Q: What does DFT-PBEsol give for Mg₂Pt₄B (space group Cmmm, no. 65) (at p = 3 GPa)?
A: The density of states within about 0.2 eV of the Fermi level is 0.296 states/eV per atom.

Task: estimate the r²SCAN+D3(BJ)-ATM result for Ti3Ir (space group P4/mmm).
Answer: density of states within about 0.2 eV of the Fermi level 1.434 states/eV per atom, mean Fermi velocity 2.915 10⁵ m/s and energy relative to the Pm-3n structure 58.55 meV/atom

Q: What does DFT-PBEsol give for CoPd (space group R-3m, no. 166) (at p = 9 GPa)?
A: The density of states within about 0.2 eV of the Fermi level is 1.036 states/eV per atom, the mean Fermi velocity is 3.714 10⁵ m/s, the spin polarisation near the Fermi level is -72.66 %, the largest spin moment on one atom is 1.849 μB, the magnetocrystalline anisotropy (positive for an easy axis) is 0.133 meV/atom and the magnetocrystalline anisotropy per volume (positive for an easy axis) is 1.736 MJ/m³.
In the lab, CoPd (alloy, Fm-3m) at ambient pressure shows an ordered moment of 2 μB (for Co, neutron diffuse scattering).

Task: estimate the DFT-PBEsol result for Ta₂Co (space group I4/mcm, no. 140) (-2% equibiaxial strain in (110)) (remark: doubtful: the average over energy may be far from the value at the Fermi level itself, and can even change the other way).
Answer: density of states within about 0.2 eV of the Fermi level 0.816 states/eV per atom

Task: estimate the AM05 result for AuZn₅ (space group Cmmm, no. 65).
Answer: density of states within about 0.2 eV of the Fermi level 0.276 states/eV per atom

Task: estimate the DFT-PBEsol result for MnCo₃ (space group P6₃/mmc, no. 194) (remark: doubtful).
Answer: density of states within about 0.2 eV of the Fermi level 1.284 states/eV per atom, spin polarisation near the Fermi level -38.76 %, shear modulus (Hill average) 133.8 GPa, Young's modulus (Hill average) 334.5 GPa, elastic constant C11 436.8 GPa and elastic constant C12 134.2 GPa

Q: What does MS-B86bl give for Ti₃WRu₃Co (space group P4mm, no. 99)?
A: The density of states within about 0.2 eV of the Fermi level is 0.388 states/eV per atom, the spin polarisation near the Fermi level is 14.20 % and the largest spin moment on one atom is 1.648 μB.

Task: estimate the hybrid DFT (HSE06) result for MgSrCaFeO₆ (space group F-43m, no. 216).
Answer: density of states within about 0.2 eV of the Fermi level 0.239 states/eV per atom, spin polarisation near the Fermi level -100 % and largest spin moment on one atom 2.587 μB

Q: What does DFT-PBEsol give for Y2Ga2Se (space group R-3m) (-1.5% biaxial strain in the (0001) plane)?
A: The density of states within about 0.2 eV of the Fermi level is 0.236 states/eV per atom, the energy relative to the unstrained cell is 5.644 meV/atom and the mean in-plane stress, positive in tension is -2.753 GPa.

Q: What does AM05 give for Ca2MgPt4Ge3 (space group P-4m2)?
A: The density of states within about 0.2 eV of the Fermi level is 0.564 states/eV per atom.

Q: What does optB86b-vdW give for Sn₂PbBi₂ (space group I4/mmm, no. 139)?
A: The density of states within about 0.2 eV of the Fermi level is 0.518 states/eV per atom.

Q: What does BEEF-vdW give for NbCdI₄ (space group C2/m, no. 12)?
A: The density of states within about 0.2 eV of the Fermi level is 0.778 states/eV per atom.